According to PBEsol, ordered Mg₀.₂Cd₀.₈S (R3m) has a cell volume per atom of 24.3 Å^3/atom.
According to r2SCAN, MgGaScSe₂Te₂ (C2) has a cell volume per atom of 31.1 Å^3/atom.
At the LDA level, TiAg2Sb (P4/mmm) shows a cell volume per atom of 17.5 Å^3/atom.
According to LDA, TlCdInI₆ (P312) (remark: doubtful: it relaxed to a cell whose proportions differ from the given one's by over 8%) has a cell volume per atom of 37.3 Å^3/atom.
At the r2SCAN level, TaRu₂Sb (P4/mmm) shows a cell volume per atom of 16.2 Å^3/atom.
At the r²SCAN-L level, IrPd3 (Pm-3m) shows a cell volume per atom of 15.0 Å^3/atom.
According to PET-OMat-S (machine-learned potential), MgMnPt₂ (Pmmm) has a cell volume per atom of 15.4 Å^3/atom.
At the HSE06 level, ordered Sn₀.₅Ge₀.₂₅Si₀.₂₅ (Pmm2) ((001) in-plane biaxial strain of +0.75%) shows a cell volume per atom of 28.1 Å^3/atom.
At the r2SCAN level, HgPb₃Se₃Te (R3m) shows a cell volume per atom of 32.4 Å^3/atom.
According to optB86b-vdW, MgSc2Se (R-3m) has a cell volume per atom of 22.7 Å^3/atom.
At the LDA level, rock-salt boron phosphide shows a cell volume per atom of 9.7 Å^3/atom. Experimentally, BP (F-43m) has a volume of 11.68 Å³/atom (diffraction).
At the vdW-DF2 level, KTaAs₂ (I4̄2d) shows a cell volume per atom of 35.7 Å^3/atom.
According to MACE-MPA-0 (machine-learned potential), ZrHfNi₂Ge₄ (P4mm) has a cell volume per atom of 16.2 Å^3/atom.
According to LDA, lanthanum copper oxysulfide (Cmme) has a cell volume per atom of 17.1 Å^3/atom. Experimentally, LaCuOS (P4/nmm) has a volume of 17.00 Å³/atom (diffraction).
According to r²SCAN+D3(BJ), Nb₂RuCu (Cmmm) has a cell volume per atom of 15.1 Å^3/atom.
At the HSE12s level, PdCuIn₂ (Fm3̄m) shows a cell volume per atom of 17.2 Å^3/atom.
According to WC, V₃Al (P4/mmm) ((100) in-plane biaxial strain of -2.4%) has a cell volume per atom of 13.3 Å^3/atom.
At the PBEsol level, Bi₂VSbO₈ (I4̄) shows a cell volume per atom of 13.1 Å^3/atom.
According to r2SCAN, Ga₃NPSb (P3m1) (external pressure of 2 GPa) has a cell volume per atom of 19.3 Å^3/atom.
According to PBEsol, ScZrN (P3m1) has a cell volume per atom of 15.8 Å^3/atom.
At the PBEsol+D3(BJ) level, AuF3 (P6322) shows a cell volume per atom of 14.2 Å^3/atom.
At the HSE06 level, WC-type zirconium monosulfide (P6̄m2) shows a cell volume per atom of 17.6 Å^3/atom. Measurements on ZrS (P4/nmm) find a volume of 19.88 Å³/atom (diffraction).
At the HSE06 level, CdPbS₂ (P4/mmm) shows a cell volume per atom of 23.5 Å^3/atom.
According to HISS, CoAgTe₄ (P2/m) has a cell volume per atom of 25.8 Å^3/atom.